Calculated properties

Formula & Space group & System & measured & Functional & Remark & Maximum zone-center phonon frequency (no LO-TO splitting) [1/cm] \\
\hline
ZrTe$_2$ & - & 2D form & - & PET-OMAD-S (machine-learned potential) & without LO-TO splitting & 224 \\
InGaPAs & R3m & -1% biaxial strain in the (0001) plane & - & GFN1-xTB (tight binding) & without LO-TO splitting & 322 \\
monoclinic AlAuCl$_2$Br$_2$ & Cm & - & - & PET-OMAD-S+D3(BJ) (machine-learned potential) & without LO-TO splitting & 456 \\
B2 NiAl & Pm-3m & +0.5% biaxial strain in the (001) plane & - & MEAM (force field) & without LO-TO splitting & 306 \\
HfTi4N5 & I4/m & - & - & PET-OMat-S (machine-learned potential) & without LO-TO splitting & 598 \\
orthorhombic TiSiO$_4$ & Cmmm & - & - & revPBE & without LO-TO splitting & 820 \\
gamma-TiH & P4$_2$/mmc & +3% (001) biaxial strain, out-of-plane dimension fixed & - & PET-OMAD-S (machine-learned potential) & without LO-TO splitting & 1345 \\
tetragonal LaOF & - & - & - & DFT (PBEsol) & without LO-TO splitting & 506 \\
Au3Cu3Bi2 & Amm2 & - & - & PET-OMAD-S (machine-learned potential) & without LO-TO splitting & 196 \\
tetragonal ordered Hf$_{0.5}$Ti$_{0.5}$C & P4/mmm & - & - & MACE-MPA-0 (machine-learned potential) & without LO-TO splitting & 609 \\
IrCo2Si6 & Immm & - & - & PET-OMat-S (machine-learned potential) & without LO-TO splitting & 397 \\
tetragonal TiPbO$_2$Se & P4mm & - & - & SevenNet-l3i5 (machine-learned potential) & without LO-TO splitting & 419 \\
rutile VO$_2$ & P4$_2$/mnm & - & VO2 (low-temperature phase, P21/c): highest zone-centre phonon 710 cm⁻¹ (infrared-active, E perpendicular to a_m, infrared spectroscopy) & DFT-LDA & without LO-TO splitting & 722 \\
YSc2N3 & Immm & at 4 GPa & - & r2SCAN meta-GGA & without LO-TO splitting & 569 \\
Co2PtPd5 & P4/mmm & - & - & PET-OMat-S (machine-learned potential) & without LO-TO splitting & 212 \\
tetragonal ordered BeSe$_{0.25}$Te$_{0.75}$ & P$\bar{4}$m2 & - & - & DFT (PBEsol) & without LO-TO splitting & 556 \\
GeSi7 & P-43m & -3.6% biaxial strain in the (001) plane & - & DFT (PBEsol) & without LO-TO splitting & 516 \\
hexagonal MoWS$_2$Te$_2$ & P$\bar{6}$m2 & -1.5% [1$\bar{1}$00] uniaxial strain & - & rVV10 & without LO-TO splitting & 384 \\
rutile-type ZrO2 & P42/mnm & +3.6% biaxial strain in the (001) plane, other dimensions held & unstrained ZrO2 (monoclinic, P21/c): highest zone-centre phonon 753 cm⁻¹ (powder, Raman spectroscopy) & rigid-ion Morse (force field) & without LO-TO splitting & 804 \\
rhombohedral ordered Mg$_{0.5}$Hg$_{0.5}$Se & R3m & (0001) plane strained biaxially by -0.8% & - & DFT (PBE) & without LO-TO splitting & 260 \\
cubic perovskite MgKH$_3$ & - & - & - & DFT (PBE) & without LO-TO splitting & 1156 \\
SiGe & Imm2 & -1% biaxial strain in the (001) plane & Si0.5Ge0.5 (diamond-type random alloy, Fd-3m): highest zone-centre phonon 490 cm⁻¹ (film, 300 K, Raman scattering) & Tersoff (force field) & without LO-TO splitting & 519 \\
rhombohedral ordered Cd$_{0.5}$Hg$_{0.5}$S & R3m & -0.5% [11$\bar{2}$0] uniaxial strain & - & Stillinger-Weber (force field) & without LO-TO splitting & 371 \\
trigonal AlAg$_2$Co & P3m1 & - & - & PET-OMat-S (machine-learned potential) & without LO-TO splitting & 314 \\